Simulation summary

Te3I4Br4 [C2/m] / optB86b-vdW / calculated band gap 0.44 eV
ordered Cs₀.₅K₀.₅MgF₃ [P4/mmm] / DFT (r2SCAN) / net magnetization 0.00 μ_B/atom
AgScO₂ [P6₃/mmc] / DFT (r2SCAN) / electron DOS mass 0.79 m₀ / lightest principal electron mass 0.30 m₀ / largest principal value of the conduction-band effective mass tensor 1.33 m₀ / energy of the next band above the CBM at the same k-point, relative to the CBM 1.46 eV / m*_DOS,h 7.04 m₀ / minimum eigenvalue of the hole effective-mass tensor 1.67 m₀
LiBiO₂ [P2/c] / DFT (r2SCAN) / crystal density 7.03 g/cm3 / decomposition energy (negative if stable) -23 meV/atom / energy of cohesion 3.99 eV/atom
NaGeAsS [P3m1] / DFT (r2SCAN) / shear modulus 16 GPa / Young modulus 40 GPa
KPd₂Se₃ [P-3m1] / hybrid DFT (HSE06) / calculated band gap 1.18 eV
YbSi2 [P6/mmm] / isotropic Eliashberg theory in PBEsol / superconducting transition temperature from isotropic Eliashberg theory 0.0 K
Na3Cu3O2Te [R-3m] / DFT (r2SCAN) / crystal density 4.39 g/cm3 / decomposition energy (negative if stable) 321 meV/atom / energy of cohesion 3.22 eV/atom
ordered Sn₀.₅Ge₀.₅F₂ [P2₁] / the Bethe-Salpeter equation (on r2SCAN's bands) / energy of the lowest singlet exciton relative to the lowest triplet 1012.3 meV / lowest singlet exciton binding energy from the Bethe–Salpeter equation 0.972 eV / splitting between the lowest singlet and the lowest bright exciton 0.000 meV
Ba₆CdSn₃Nb₂O₁₈ [I4/m] / DFT (r2SCAN) / mean atomic volume 14.4 Å^3/atom
bismuth selenochloride [Pnma] / r2SCAN+rVV10 / formation energy -0.79 eV/atom
ScTiRhPd [F-43m] / PBEsol with the coupling to phonons / linear specific heat coefficient 20.12 mJ/(mol K²)
Ir5Pt4B [R3m] / DFT (r2SCAN) / mean atomic volume 13.9 Å^3/atom
potassium fluoroselenite [P2₁/m] / hybrid DFT (HSE06) / optical permittivity ε_opt 2.24 / lowest Γ-point optical vibrational wavenumber 44 cm-1 / highest phonon frequency at Γ with the non-analytical term correction 951 cm-1
C₂H [R-3m] / HSE06+D3 / calculated Eg^dir 4.82 eV / crystal density 2.31 g/cm3 / decomposition energy (negative if stable) 33 meV/atom
ZrCl3 [P63/mcm] / HSE06+D3 / mean atomic volume 25.5 Å^3/atom [measured: ZrCl3 (C2/m): volume = 40.84 Å³/atom (diffraction)]
Ra₂AcTaO₆ [R-3] / DFT (r2SCAN) / me* 0.73 m₀
schafarzikite-type MgSb₂O₄ / hybrid DFT (HSE06) / calculated band gap 3.42 eV
NiCuSb₂ [P-3m1] / DFT (r2SCAN) / mean atomic volume 18.3 Å^3/atom [measured: volume = 18.26 Å³/atom (diffraction)]
NaZn₄SbTe₃ [P6₃mc] / DFT (r2SCAN) / mean atomic volume 27.2 Å^3/atom
NaScI₂Cl₆ [C2/m] / hybrid DFT (HSE06) / calculated band gap 2.52 eV
rubidium germanium bromide [R3m] / optB86b-vdW / net magnetization 0.00 μ_B/atom
Ru₂AlB₂ [Cmmm] / DFT (r2SCAN) / net magnetization 0.00 μ_B/atom
PbThSe [P4/nmm] / PBEsol with the coupling to phonons / linear specific heat coefficient 3.09 mJ/(mol K²)
NbMoOsPt [Pmm2] / DFT (LDA) / crystal density 15.90 g/cm3 / DOS(EF) 1.09 per eV per atom
LiRuAs [P4/nmm] / r2SCAN+rVV10 / formation energy -0.56 eV/atom
CaPtSi [I41md] / DFT (PBEsol) / electrical resistivity at 300 K 62.5 μΩ-cm
rock-salt CaO [Fm-3m] / DD-r2SCANH / minimum direct energy gap less the fundamental gap with the dielectric-dependent hybrid DD-r²SCANH 0.44 eV
beta-zirconium nitride chloride / hybrid DFT (HSE06) / calculated band gap 2.73 eV [measured: band gap = 3.0 eV]
KTeSe [C2/c] / r2SCAN+rVV10 / formation energy -0.67 eV/atom
Li₂BeSiS₄ [Pmn2₁] / time-dependent r2SCAN / TDDFT principal electron energy-loss peak position 19.2 eV
CaBiSbO6 [P312] / DFT (r2SCAN) / me* 0.47 m₀